DFT results

According to rVV10, InGaNSb (P3m1) (at 1 GPa) has a dilatation ΔV/V of -2.166 %. Measurements on unstrained HfO2 (P21/c) find a volume of 11.53 Å³/atom (diffraction). According to LDA, hafnium oxide (HfO₂) (P4₂/nmc) (-1.2% (001) biaxial strain) has an average volume per atom of 10.4 Å³/atom. According to PBE, LuCsS₂O₈ (C2/m) (+1.5% equibiaxial strain in (100), other strain components zero) has a theoretical band gap Eg of 5.48 eV. According to GW (G0W0 from PBE), GeSiC2 (P3m1) has a theoretical band gap Eg of 2.44 eV. According to PBE+U, magnesium cobalt zinc oxide (Mg₂Co₂ZnO₅) (P1) has a highest spin moment of any atom of 2.680 Bohr magnetons. According to HSE06, Pb4SSe3 (P4/mmm) (-4.5% uniaxial strain along [001], other dimensions held) has a theoretical band gap Eg of 0.29 eV. According to r2SCAN, strontium lutetium iron oxide (SrLuFe₂O₅) (Pmma) has a net magnetization of 0.00 μB/atom. According to PBEsol, indium copper oxide (InCu₇O₄) (P2/m) (under uniaxial strain of -1% in the [001] direction) has a longest Cu–neighbour distance in the first coordination sphere of 1.858 angstrom and an average transverse strain of 0.577 %. Measurements on Al0.5In0.5N (alloy, wurtzite, P63mc) find an optical gap of 2.56 eV (film, sputtered on sapphire, degenerate n-type 10^20-10^21 cm-3, Burstein-Moss shifted). According to PBE, indium aluminum nitride (InAlN₂) (P4/mmm) has a theoretical band gap Eg of 1.23 eV. According to LDA, Nb₂SnHfBa₄O₁₂ (P4/mmm) (remark: doubtful) has an average DOS within approximately ±0.4 eV of the Fermi level of 0.233 states/eV per atom. According to PET-OMat-S (machine-learned potential), SiSn (R-3m) (+2% (11-20) biaxial strain) has a min. optical phonon freq. at Γ (imag. as negative) of 53.11 cm-1. At the PW91 level, CdHgTe2 (P-4m2) shows a theoretical band gap Eg of 0.00 eV. At the PBE level, intermetallic Ni₄MnFe₃ (I4/mmm) shows a net magnetization of 1.73 μB/atom. According to PBEsol, Mo2IrCo (P3m1) (-0.5% biaxial strain in the (0001) plane) has a net magnetization of 0.15 μB/atom. In the lab, TiO2 (anatase, I41/amd) at ambient pressure shows an electronic permittivity of 6.25 (single crystal, from square of refractive index), a refractive index of 2.52 (powder, pigment) and a size of the birefringence of 0.073 (at 589 nm, uniaxial negative). At the PBEsol level, anatase (TiO₂) (at 2 GPa) shows a min. optical phonon freq. at Γ (imag. as negative) of 145.6 cm-1, an average electronic part of the relative permittivity of 6.710, a n_avg (long-wavelength limit, mean over directions) of 2.590 and a signed birefringence (nε − nω) of -0.119. At the r2SCAN+D3(BJ) level, tetragonal perovskite TiBaO₃ shows a min. optical phonon freq. at Γ (imag. as negative) of -121.2 cm-1.